formula; space group; system; method; result; observed
ThPb3; -; (111) film, about 11 Å thick; PBEsol; "lattice parameter along the a axis 6.839 angstrom; mean distance to the closest neighbouring atom 3.277 angstrom; thickness between the outermost atoms 8.638 angstrom"; -
L10 VRh; -; -; r2SCAN; "lattice parameter along the a axis 2.715 angstrom; unit cell dimension c 3.635 angstrom"; a = 2.749, c = 3.595 Å (diffraction)
Ruddlesden–Popper Sr3Ru2O7; Ccce; iron dopant on a ruthenium site (Fe_Ru), 1 in 8; r2SCAN; "lattice parameter along the a axis 5.529 angstrom; b-axis length 20.56 angstrom; unit cell dimension c 5.529 angstrom; average bond length at the dopant site (6 nearest neighbors) 1.991 angstrom; volume change per atom -0.150 %"; -
RbKNaSb; F-43m; -; HSE06; "lattice parameter along the a axis 8.228 angstrom; density ρ 3.212 g/cm^3; mean distance to the closest neighbouring atom 3.563 angstrom; shortest interatomic contact 3.563 angstrom"; -
Ag2S; Cmcm; -; r2SCAN; "lattice parameter along the a axis 4.754 angstrom; b-axis length 6.975 angstrom; unit cell dimension c 7.390 angstrom"; -
Mg3Pd4Al2; P-3m1; cadmium dopant on a palladium site (Cd_Pd) (8-fold site), 1 in 16; r2SCAN; "lattice parameter along the a axis 4.392 angstrom; unit cell dimension c 8.408 angstrom; average bond length at the dopant site (8 nearest neighbors) 2.774 angstrom; volume change per atom 1.429 %"; -
Pd8Au2Te; C2/m; -; r2SCAN; "lattice parameter along the a axis 14.28 angstrom; b-axis length 4.118 angstrom; unit cell dimension c 6.123 angstrom; density ρ 13.02 g/cm^3; mean distance to the closest neighbouring atom 2.757 angstrom; β angle of the conventional unit cell 103.4 degrees"; -
SnGe2Si3N8; R3m; antimony dopant on a germanium site (Sb_Ge) (4-fold site), 1 in 4; r2SCAN; "lattice parameter along the a axis 5.771 angstrom; unit cell dimension c 14.45 angstrom; average bond length at the dopant site (4 nearest neighbors) 2.087 angstrom; volume change per atom 3.584 %"; -
ScPd14Zn; P4/mmm; gold dopant on a palladium site (Au_Pd) (site 2 of 5), 7.14% Au; r2SCAN; "lattice parameter along the a axis 5.552 angstrom; unit cell dimension c 7.878 angstrom; average bond length at the dopant site (12 nearest neighbors) 2.794 angstrom; volume change per atom 1.152 %"; -
Ag12InSn3; P4/mmm; -; r2SCAN; "lattice parameter along the a axis 4.182 angstrom; unit cell dimension c 17.12 angstrom"; -
Hg4ZnSe2Te3; Imm2; -; PBEsol; "lattice parameter along the a axis 4.432 angstrom; b-axis length 4.455 angstrom; unit cell dimension c 31.16 angstrom"; -
SrLaCu2As2; P-3m1; tantalum dopant on a strontium site (Ta_Sr), 1 in 4; r2SCAN; "lattice parameter along the a axis 4.145 angstrom; unit cell dimension c 8.356 angstrom; average bond length at the dopant site (12 nearest neighbors) 3.086 angstrom; volume change per atom -5.370 %"; -